DFT results

At the PBE+D3(BJ) level, CoNbS4 (space group P-6m2) shows a density of states within about 0.2 eV of the Fermi energy of 0.749 states/eV per atom.
As measured, unstrained WO3 (P21/c) has a volume of 13.24 Å³/atom (diffraction). At the r2SCAN level, WO3 (space group Pm-3m) (-2% uniaxial strain along [110]) shows a volume per atom of 13.7 Å^3/atom.
According to PBE, ordered SnSe0.5Te0.5 (space group R-3m) (at a pressure of 6 GPa) has a volume per atom of 27.0 Å^3/atom.
According to r²SCAN+D3(BJ), NaCl-type InTe has a density of states within about 0.2 eV of the Fermi energy of 0.455 states/eV per atom and a ⟨vF⟩ of 9.927 10⁵ m/s.
Measurements on HgTe (F-43m) find a volume of 34.01 Å³/atom (diffraction). According to PET-MAD-S 1.6 (machine-learned potential), wurtzite HgTe has a volume per atom of 35.6 Å^3/atom.
According to PBE+D3, ordered In0.75Ga0.25Se (space group Cm) (remark: doubtful: it includes the strain energy of another functional's geometry) has a formation enthalpy of -0.57 eV per atom.
At the PBE level, MnBO3 (space group R-3c) shows a ρ_calc of 4.104 g/cm3, an avg. NN distance rNN of 1.521 Å, an a-axis lattice constant of 4.653 Å, a unit-cell edge length c of 14.73 Å and an average Mn-site bond length (6 nearest neighbors) of 2.047 Å.
According to MACE-MPA-0 (machine-learned potential), TaVN2 (space group Pmm2) (remark: without LO-TO splitting) has a highest Γ-point phonon frequency of 499 cm^-1.